First-principles data

| Formula | Symmetry | Case | Theory | Remark | Result | expt. |
|---|---|---|---|---|---|---|
| ordered ZrSiTe₀.₅Se₀.₅ | No. 99 | under biaxial strain of +1% in the (110) plane | LDA | - | electronic density of states near the Fermi level (within about 0.2 eV) 0.172 states/eV per atom | - |
| ordered CuIn₀.₅Al₀.₅S₂ | No. 121 | under uniaxial strain of -3% in the [001] direction | r²SCAN | - | elastic strain energy 3.050 meV per atom; applied uniaxial stress (σ > 0 for tension) -1.608 GPa | - |
| ordered BeZnS₁.₂₅Se₀.₇₅ | No. 160 | - | PBEsol | - | θD from the mean sound velocity 407.5 K | - |
| Ag3 Au2 Cd1 Pd6 | No. 107 | - | SevenNet-0 (machine-learned potential) | - | second-order elastic constant C44 48.59 GPa; isotropic Poisson ratio (VRH) 0.407; polycrystalline longitudinal elastic wave velocity vl 3.639 km s⁻¹; S-wave velocity of the polycrystalline material 1.443 km s⁻¹; θD from the mean sound velocity 189.5 K | - |
| Ga4 Rh3 Ru1 | No. 123 | - | AM05 | - | electronic density of states near the Fermi level (within about 0.2 eV) 0.265 states/eV per atom | - |
| Hf3Co6Al2In | Immm | - | vdW-DF | doubtful: it includes the strain energy of another functional's geometry | formation energy per atom -0.43 eV atom⁻¹ | - |
| ordered Sr₀.₅Ca₀.₅AgAuSi₂ | No. 21 | using the SrCaAg₂Cu₂Si₄ cell parameters | r²SCAN | - | lowest zone-centre optic mode frequency (negative when imaginary) 73.46 cm^-1 | - |
| Zr4GaSi | I422 | - | r²SCAN | - | lattice parameter a 6.651 Å; c lattice constant 5.392 Å; calculated density 6.443 g cm⁻³; mean nearest-neighbor separation 2.800 Å | - |
| Mo3 Se7 Ta1 Te1 | No. 156 | at 1.5 gigapascals | r2SCAN+D3(BJ) | - | electronic density of states near the Fermi level (within about 0.4 eV) 0.219 states/eV per atom | - |
| Heusler TiFe₂Sn | No. 225 | +3.6% shear deformation between [001] and [110] | LDA | - | electronic density of states near the Fermi level (within about 0.2 eV) 0.233 states/eV per atom; mean Fermi speed 1.585 10⁵ m/s; elastic strain energy 6.290 meV per atom; shear component of the stress tensor 4.339 GPa | - |
| ordered MoPtSe₃.₅Te₀.₅ | No. 156 | using the Zr₂Pt₂Se₇Te cell parameters | rVV10 | - | lowest zone-centre optic mode frequency (negative when imaginary) 13.16 cm^-1 | - |
| Al1 Ga1 Se3 | No. 36 | - | HSE06+D3(BJ) | - | directional harmonic mean hole mass ⟨1/mh*⟩⁻¹ 0.546 mₑ | - |
| Hf2TaTi3N6 | R32 | - | AM05 | - | electronic density of states near the Fermi level (within about 0.4 eV) 0.365 states/eV per atom | - |
| WS2O | P6/mmm | - | LDA | - | formation energy per atom -1.05 eV atom⁻¹ | - |
| P1 Sc2 Se1 | No. 123 | - | TM | - | electronic density of states near the Fermi level (within about 0.2 eV) 0.367 states/eV per atom; mean Fermi speed 6.650 10⁵ m/s | - |
| B1 indium nitride | - | under biaxial strain of -2.4% in the (110) plane | GFN1-xTB (tight binding) | - | elastic strain energy 12.44 meV per atom; mean biaxial stress (tension positive) -6.241 GPa | - |
| Hf4SnPbAs6 | I-42m | +1.6% biaxial strain in the (100) plane | HSE06 | - | mean biaxial stress (tension positive) 3.777 GPa | - |
| ordered Cd₀.₈Zn₀.₂S₀.₆Se₀.₄ | No. 160 | - | HSEsol | - | calculated direct gap Eg,dir 1.676 eV; directional harmonic mean hole mass ⟨1/mh*⟩⁻¹ 0.391 mₑ | - |
| LaRh2Si2N | I4/mmm | - | MACE-MPA-0 (machine-learned potential) | without LO-TO splitting | highest phonon wavenumber at q = 0 (without LO–TO splitting) 719 cm^-1 | - |
| Ga1 O2 S1 Y1 | No. 99 | - | vdW-DF3-opt2 | - | volume 15.5 Å^3/atom | - |
| Na1 Rb1 Se2 Zn1 | No. 119 | - | PBEsol+D3 | - | calculated energy band gap 1.35 eV | - |
| Al1 In5 N6 | No. 156 | - | TASK | - | calculated energy band gap 0.82 eV | - |
| Hg1 I4 Nb1 | No. 12 | - | LDA | doubtful: it relaxed to a cell whose proportions differ from the given one's by over 8% | bulk elastic modulus 25 GPa | - |
| Ag1 Ti4 Zn1 | No. 123 | - | PBEsol | - | bulk elastic modulus 125 GPa | - |
| Zr2CuZn | P4/mmm | - | PBEsol | - | formation energy per atom -0.20 eV atom⁻¹ | - |
| S3 Te4 Zn7 | No. 44 | - | r²SCAN | - | calculated energy band gap 1.13 eV | - |
| Cu1 Rh1 | No. 99 | - | HSE12 | - | volume 12.8 Å^3/atom | - |
| cotunnite hafnia | - | under biaxial strain of +2.4% in the (001) plane | PBEsol | - | volume 10.1 Å^3/atom | unstrained HfO2 (P21/c): volume = 11.53 Å³/atom (diffraction) |
| Cu2 Se3 Si1 | No. 9 | - | r²SCAN | without LO-TO splitting | highest phonon wavenumber at q = 0 (without LO–TO splitting) 430 cm^-1 | - |
| Mg1 S1 Se2 Zn2 | No. 71 | - | HSE06 | - | formation energy per atom -0.86 eV atom⁻¹ | - |
| ordered Mg₀.₇₅Zn₀.₂₅Se₀.₅Te₀.₅ | No. 160 | - | PET-OMat-S+D3(BJ) (machine-learned potential) | - | volume 28.2 Å^3/atom | - |
| Bi1 Cd1 Sb1 Sr2 | No. 36 | - | PBEsol | without LO-TO splitting | highest phonon wavenumber at q = 0 (without LO–TO splitting) 154 cm^-1 | - |